Calculations on Sn2CO6 [C222, No. 21] with SevenNet-0 (machine-learned potential) yield an atomic volume of 17.1 Å^3/atom.
With DFT-r2SCAN, we obtain for Ti3VSi8 [Amm2] (-2.4% biaxial strain in the (001) plane, other dimensions held) an average nearest-neighbor distance ⟨dNN⟩ of 2.427 Å, a distance from titanium to the closest atom in its first coordination shell of 2.495 Å and a distance from Ti to its farthest first-shell neighbor of 2.784 Å.
Calculations on CoMnV2O7 [C2] (+1.5% uniaxial strain along [010]) with DFT-PBEsol yield an atomic volume of 11.8 Å^3/atom.
With DFT-PBE, we obtain for CoAl [P213] an average DOS within approximately ±0.2 eV of the Fermi level of 0.769 states/eV per atom.
Calculations on sodium lanthanum oxide [R-3m, No. 166] with DFT-PBEsol yield an effective mass of electrons of 0.45 m_e.
Calculations on HgCd4Se5 [R3m, No. 160] with PET-OMat-S (machine-learned potential) yield a heat of formation of -0.54 eV atom⁻¹.
Calculations on GaCuAsCl [I212121, No. 24] with PET-OMAD-S (machine-learned potential) yield a lowest optical-branch frequency at the BZ center (negative for an imaginary mode) of 38.71 1/cm.
With PBEsol+U, we obtain for zirconium germanate [P2/c, No. 13] (remark: doubtful) a hole conductivity effective mass (directional harmonic mean) of 2.422 m_e.
With MACE-MPA-0 (machine-learned potential), we obtain for CsCl-type AgLi [Pm-3m] a shear modulus (VRH average) of 15.35 GPa, an isotropic Young's modulus in the Voigt–Reuss–Hill (VRH) scheme of 40.78 GPa, a single-crystal elastic constant C11 of 45.86 GPa, a single-crystal elastic constant C12 of 36.44 GPa and a single-crystal elastic constant C44 of 31.95 GPa.
Calculations on Al3B5N8 [Pm, No. 6] with DFT-r2SCAN (remark: doubtful: it includes the strain energy of another functional's geometry) yield a heat of formation of -0.90 eV atom⁻¹.
Calculations on MoWN2 [P3m1, No. 156] with DFT-PBEsol yield an average DOS within approximately ±0.2 eV of the Fermi level of 0.338 states/eV per atom.
Calculations on Ge2InGaTe5 [P3m1, No. 156] (pressurized to 3 GPa) with DFT (LDA) yield a theoretical energy gap of 0.00 eV.
With PBE+D3(BJ), we obtain for WMoS4 [Pm] a theoretical energy gap of 0.00 eV. Experimentally, WMoS4 (alloy, P63/mmc) has a band gap of 1.4 eV (photoluminescence at ambient conditions).
Calculations on InAl3N4 [Pm-3m, No. 221] with DFT-r2SCAN yield an atomic volume of 9.6 Å^3/atom.
With DFT-PBE, we obtain for AgEuO2 [R-3m, No. 166] an average DOS within approximately ±0.2 eV of the Fermi level of 1.014 states/eV per atom, a mean magnitude of the group velocity on the Fermi surface of 0.870 10⁵ m/s, a near-EF spin polarization of 100 % and a largest single-site spin moment (m_max) of 6.050 μB.
Calculations on HfMn2BaO6 [R3, No. 146] with DFT-PBEsol (remark: doubtful: it includes the strain energy of another functional's geometry) yield a heat of formation of -2.51 eV atom⁻¹.